DFT results

1. Ga2AlIn3Se6, 2D slab, +1.2% biaxial strain in its plane: HSE06@PBE (remark: doubtful) E_vac − E_VBM 6.5 eV
2. Ni3Nb (Pmmn), -1.2% biaxial strain in the (010) plane: r2SCAN meta-GGA maximum distance from Ni to its first-shell neighbors 2.667 Å, strain along the (010) plane normal 1.001 %
3. PbBaCs2Cl6 (P4/mmm): PBE+D3 hole eff. mass (directional harmonic avg.) 0.367 m₀
4. TiSiC2 (P63mc): revPBE atomic volume 12 Å^3/atom
5. δ-molybdenum mononitride (P63mc), +1% biaxial strain in the (0001) plane: DFT (PBE) atomic volume 10 Å^3/atom; vs experiment: unstrained MoN (P63mc): volume 10.01 Å³/atom (diffraction)
6. Al2InScN4 (P4/mmm): SCAN (remark: doubtful) hole eff. mass (directional harmonic avg.) 0.482 m₀
7. Ge3Si (P-6m2): DFT (PBE) (remark: without LO-TO splitting) ω_max(Γ) 441 cm^-1
8. RuAlLa (Imma), +2.25% biaxial strain in the (001) plane: PET-MAD-S 1.6 (machine-learned potential) strain energy 9.832 meV/atom, half-trace of the in-plane stress tensor (compression negative) 3.373 GPa
9. NiIrSr4O8 (Cmmm): PBE+U unit-cell parameter a 5.592 Å, length of lattice vector b 12.72 Å, lattice parameter c 5.595 Å
10. LuTaS2 (P-6m2): DFT (PBE) (remark: without LO-TO splitting) ω_max(Γ) 397 cm^-1
11. zinc-blende AlP (F-43m), -1.5% uniaxial strain along [001]: DFT (PBE) atomic volume 21 Å^3/atom
12. InScTe3 (P3m1): r2SCAN+D3(BJ) effective mass of electrons 0.47 m₀
13. TiHfSi2 (Pmc21), -1% uniaxial strain along [010]: revTPSS density of states N(E) averaged over approximately EF ± 0.2 eV 0.256 states/eV per atom
14. nickel monoaluminide (NiAl) (P-6m2), on the lattice of NiPt: LAK density of states N(E) averaged over approximately EF ± 0.2 eV 0.523 states/eV per atom, avg. Fermi velocity vF 4.629 10⁵ m/s, maximum local spin moment 0.000 μ_B
15. cubic VSrO3 (Pm-3m): revTPSS calculated bandgap energy 0.0 eV
16. Zn3Cd3S5Se (Cm), +1% biaxial strain in the (001) plane: DFT (PBEsol) hole eff. mass (directional harmonic avg.) 0.328 m₀, strain energy 1.306 meV/atom, half-trace of the in-plane stress tensor (compression negative) 1.039 GPa
17. diamond cubic elemental silicon: DFT (PBEsol) energy referenced to the white-tin (A5) structure -186.5 meV/atom
18. CoFeMn (I4mm): r2SCAN meta-GGA (remark: doubtful: it includes the strain energy of another functional's geometry) formation enthalpy 0.2 eV per atom
19. hafnium disilicide (HfSi2) (Fddd): r2SCAN meta-GGA density of states N(E) averaged over approximately EF ± 0.2 eV 0.287 states/eV per atom
20. MoNbCN (R3m), at 9 GPa: DFT (PBE) density of states N(E) averaged over approximately EF ± 0.2 eV 0.383 states/eV per atom, avg. Fermi velocity vF 5.348 10⁵ m/s
21. CrTiNbN3 (P-3m1), P-3m1 order with 33% unlike pairs: DFT (PBEsol) atomic volume 9 Å^3/atom
22. WSSe (P-3m1): r2SCAN meta-GGA (remark: doubtful: it includes the strain energy of another functional's geometry) formation enthalpy -0.7 eV per atom
23. Al2CuRh (P4/mmm): DFT (PBEsol) atomic volume 13 Å^3/atom
24. WAsBr, 2D slab, +0.5% biaxial strain in its plane: PW91 (remark: doubtful) density of states N(E) averaged over approximately EF ± 0.2 eV 0.226 states/eV per atom